Calculated properties

Within EAM (force field), Co<sub>2</sub>Cu<sub>2</sub>Al [I4/mmm, #139] is found to have a V/N of 12.4 A^3/atom.
Si<sub>3</sub>P<sub>4</sub> [P6<sub>3</sub>/m, #176] (under 1 GPa pressure) was studied in RPBE, where its V/N equals 21.8 A^3/atom.
Within PET-OMAD-S (machine-learned potential), NbP [P-6m2, #187] (-2.25% (10-10) biaxial strain) is found to have a V/N of 15.2 A^3/atom.
Within DFT-r2SCAN, BaPbHfZrO<sub>6</sub> [I-4, #82] is found to have a V/N of 14.3 A^3/atom.
Ru2GaP [P21] (-3% uniaxial strain along [001]) was studied in DFT-PBEsol, where its V/N equals 13.3 A^3/atom.
Within DFT-PBE, alpha-PbO2-type SnO2 [Pbcn] is found to have a V/N of 12.4 A^3/atom. When SnO2 (P42/mnm) is measured, the volume is 11.91 Å³/atom (diffraction).
Mo4Se3S5 [Cm] was studied in r²SCAN+D3(BJ), where its V/N equals 18.9 A^3/atom.
wurtzite HgTe [P63mc] (started as Cmc21) was studied in MACE-MPA-0 (machine-learned potential), where its V/N equals 37.1 A^3/atom. Experimentally, HgTe (F-43m) has a volume of 33.85 Å³/atom (diffraction).